Computed values

Compound; Symmetry; System; expt.; Functional; Remark; Result
Al4P3As; I-42m; +1% biaxial strain in the (001) plane, other dimensions held; -; DFT-PBEsol; -; "reciprocal of the direction-averaged inverse hole effective mass 0.344 mₑ; E(ε) − E(0) 2.300 meV/atom; avg. in-plane stress (+ = tension) 1.785 GPa"
HfTiSiGe; Pm; -3% biaxial strain in the (001) plane; -; DFT-r2SCAN; -; "density of electronic states g(E) within roughly 0.2 eV on either side of the Fermi level 0.345 states/eV per atom; E(ε) − E(0) 24.96 meV/atom; avg. in-plane stress (+ = tension) -8.261 GPa"
rhombohedral CNVW; R3m; +1% uniaxial strain parallel to [0001]; -; PW91; -; "density of electronic states g(E) within roughly 0.2 eV on either side of the Fermi level 0.454 states/eV per atom; average band velocity magnitude at EF 4.376 10⁵ m/s; E(ε) − E(0) 0.972 meV/atom; σ (uniaxial, tension positive) 3.139 GPa"
TiSi3O8; C2/m; -; -; MACE-MPA-0 (machine-learned potential); -; heat of formation -2.84 eV/atom
orthorhombic Al3AsP2; Imm2; -1.5% uniaxial strain parallel to [001]; -; DFT-PBEsol; without LO-TO splitting; highest optical phonon frequency at Γ 434 1/cm
SnSi2Ge3; Imm2; -; -; DFT (LDA); -; wavenumber of the lowest-lying optical phonon at the Brillouin zone centre (negative if imaginary) 62.53 1/cm
cubic O8SiZr3; P-43m; +2.4% uniaxial strain parallel to [110]; -; GLLB-SC; -; electron effective mass m* 2.88 mₑ
wurtzite cadmium sulphide; P63mc; (0001) plane strained biaxially by -1%; unstrained CdS (P63mc): volume 25.12 Å³/atom (diffraction); Stillinger-Weber (force field); -; average volume per atom 24.5 A^3/atom
titanium dioxide(B); -; -; -; DFT-PBE; -; "minimum first-shell coordination distance d_min of O 1.777 Å; distance from O to its farthest first-shell neighbor 2.161 Å"
ZnBi2Te4; -; sheet, +3.6% biaxial strain in its plane; -; revPBE; -; electron effective mass m* 0.08 mₑ
LaScO3; P21/m; -; -; DFT-PBE; -; electron effective mass m* 0.78 mₑ
orthorhombic CoSe4V; Cmmm; external pressure of 5 GPa; -; revPBE; -; computed E_gap 0.00 eV
hexagonal GaInO3; P63/mmc; (11-20) plane strained biaxially by -3%; unstrained GaInO3 (P63/mmc): volume 11.42 Å³/atom (diffraction); DFT (LDA); -; average volume per atom 11.0 A^3/atom
tetragonal BTO; P4mm; (001) plane strained biaxially by -0.5%; unstrained BaTiO3 (tetragonal, P4mm): smallest direct gap 3.05 eV (single crystal, 298 K, from k^2 extrapolation, optical absorption edge); DFT (LDA); -; computed Eg (direct) 2.234 eV
ScInGa2O6; R3; -; -; SevenNet-0+D3(BJ) (machine-learned potential); -; "elastic tensor component C44 66.60 GPa; Poisson's ratio νH in the Hill approximation 0.337; longitudinal sound velocity vl (polycrystalline) 6.837 km/s; speed of sound (shear waves, polycrystal) 3.393 km/s; θD^el 508.5 K"
orthorhombic TiSi (titanium monosilicide); Cmmm; external pressure of 7.5 GPa; -; DFT (LDA); -; average volume per atom 13.2 A^3/atom
Bi2GeS4; -; two-dimensional crystal; -; DFT-r2SCAN; -; computed Eg (direct) 0.619 eV
orthorhombic AlAs2Ga3N2; Cmm2; (001) plane strained biaxially by +2%; -; DFT-PBEsol; -; "E(ε) − E(0) 5.179 meV/atom; avg. in-plane stress (+ = tension) 2.696 GPa"
rhombohedral CTaTiV; R3m; -; -; MACE-MPA-0 (machine-learned potential); without LO-TO splitting; highest optical phonon frequency at Γ 579 1/cm
Pb2SnTiO6; Fm-3m; -; -; DFT-PBE; doubtful: the cell is unstable against strain in DFT; "elastic tensor component C11 266.2 GPa; elastic tensor component C12 108.1 GPa; elastic tensor component C44 -8.54 GPa; GH 38.06 GPa; Hill-averaged Young's modulus 105.7 GPa; Poisson's ratio νH in the Hill approximation 0.389"
Hf2ZrC3; I4/mmm; on the lattice of Hf2TaC3; -; WC; -; density of electronic states g(E) within roughly 0.2 eV on either side of the Fermi level 0.133 states/eV per atom
trigonal S2SeTeZn4; P3m1; -; -; PBE+D3; -; reciprocal of the direction-averaged inverse hole effective mass 0.301 mₑ
α-Ga4GeO8; C2/m; -; -; DFT-r2SCAN; doubtful: it includes the strain energy of another functional's geometry; heat of formation -2.02 eV/atom
baddeleyite-type NNbO; P21/c; (001) plane strained biaxially by -1.5%; -; DFT-PBE; doubtful; reciprocal of the direction-averaged inverse hole effective mass 1.382 mₑ